Computed values

PbSO3 (P21/m), (010) surface, 8.0 Å film
functional: WC
calculated E_g^dir: 2.431 eV

Al2GeSiO7 (Cm), (010) surface, 11.8 Å film
functional: PBEsol
calculated E_g^dir: 3.028 eV

O4SiZr (I41/amd), (110) face, 9.4 Å film
functional: PBE
calculated E_g^dir: 4.323 eV

O2Ti-II (Pbcn), (100) face, 6.8 Å film
functional: PBE
calculated E_g^dir: 2.545 eV
observed: bulk O2Ti (anatase, I41/amd): smallest direct gap 3.5 eV

rhombohedral GeSe (R3m), isolated sheet, 1 layer
functional: LDA
calculated E_g^dir: 2.470 eV
observed: GeSe (Pnma): smallest direct gap 1.52 eV (nanostructure, 4 layers, diffuse reflectance)

InCu3O2 (R-3m), (0001) surface, 6.5 Å film
functional: PBEsol
calculated E_g^dir: 0.870 eV

orthorhombic tridymite (O2Si) (C2221), (110) face, 13.2 Å film
functional: HSE06@PBE
calculated E_g^dir: 3.473 eV
observed: bulk O2Si (P42/mnm): optical gap 8.75 eV (single crystal, 290 K, optical absorption threshold)

2H-SSeW
functional: PBE
calculated E_g^dir: 1.731 eV
observed: SSeW (alloy, P63/mmc): optical gap 1.77 eV (1 layer, micro-photoluminescence peak)

CuPt-ordered AsGa2P (R3m), (11-20) face, 7.8 Å film
functional: PBEsol+D3(BJ)
calculated E_g^dir: 1.689 eV
observed: GaP0.5As0.5 (alloy, F-43m): smallest direct gap 2.04 eV (polycrystal, 1e+17 carriers per cm³, 300 K, electroreflectance)

A-La2O3
functional: PBE
calculated E_g^dir: 3.992 eV
observed: La2O3 (C-form, Ia-3): optical gap 5.6 eV (film, onset of strong absorption, UV absorption edge)

GeSb2Te4 (R3m)
functional: HSE06
remark: doubtful: the step to a band edge, which was taken from another method's bands, may not hold here
calculated E_g^dir: 0.317 eV

β-Ge3N4
functional: PBE
calculated E_g^dir: 2.006 eV

As2Ga3Sb (Imm2), (010) face, 18.6 Å film
functional: r2SCAN
calculated E_g^dir: 0.860 eV

S2Se4Sn3 (Cm), isolated sheet, 2 layers
functional: PBE+D3(BJ)
calculated E_g^dir: 0.729 eV

NbVO5 (Cm), (010) surface, 3.7 Å film
functional: PBE
calculated E_g^dir: 2.324 eV

ClFeP (Pmn21)
functional: PBE
calculated E_g^dir: 0.661 eV

HfS4Ti (P2/m)
functional: HSE06
calculated E_g^dir: 1.031 eV

F2N2SiZr, (010)-cut slab, about 7 Å thick (on the ordered crystal's own axes), with Br for the outermost F
functional: PW91
calculated E_g^dir: 2.869 eV

BiSb3Se3Te3 (Pm), isolated sheet, 3 layers
functional: HSE06@PBE
calculated E_g^dir: 0.318 eV

zinc-blende GaN (F-43m), (110) face, 9.7 Å film
functional: LDA
calculated E_g^dir: 1.655 eV
observed: bulk GaN (cubic, F-43m): band gap 3.3 eV

Cd2ZnS2Se (Imm2), (010) surface, 12.1 Å film
functional: PBEsol+D3(BJ)
calculated E_g^dir: 1.468 eV

wurtzite CSn (P63mc), (11-20) face, 5.3 Å film, hydrogen-capped
functional: PBE+D3(BJ)
calculated E_g^dir: 3.399 eV

wurtzite SiGe (P63mc), (11-20) surface, 11.9 Å film, hydrogen-capped
functional: HSE06@PBE
calculated E_g^dir: 2.049 eV

alpha-cristobalite GeO2 (P41212), (001) face, 18.0 Å film
functional: HSE06@PBE
calculated E_g^dir: 4.119 eV
observed: bulk GeO2 (rutile, P42/mnm): band gap 4.68 eV

AuO2Rb (Cmcm), (100) face, 11.8 Å film
functional: PBEsol
calculated E_g^dir: 1.251 eV

Mg2ZnO3 (C2/m), (100) surface, 12.8 Å film
functional: PBE+D3(BJ)
calculated E_g^dir: 2.482 eV

Hg2S4SeZn3 (Imm2)
functional: HSE06
calculated E_g^dir: 1.559 eV

BN (F-43m), (110) surface, 11.5 Å film
functional: PBEsol
calculated E_g^dir: 2.856 eV
observed: BN (hexagonal layered, P63/mmc): smallest direct gap 6.36 eV (film, 300 K, photocurrent excitation spectroscopy)

SSeSn (P3m1), isolated sheet, 3 layers
functional: LDA
calculated E_g^dir: 0.962 eV

Al6As5P (P31m)
functional: WC
calculated E_g^dir: 1.716 eV

HfO4Ti (I-4m2), (100) face, 5.8 Å film
functional: PBEsol
remark: doubtful: the cells may differ in a second way, such as a distortion that only some of them made, so their differences needn't come from the stated change
calculated E_g^dir: 2.763 eV

InAlPAs (R3m), (11-20) surface, 8.1 Å film
functional: HSE06@PBE
calculated E_g^dir: 2.211 eV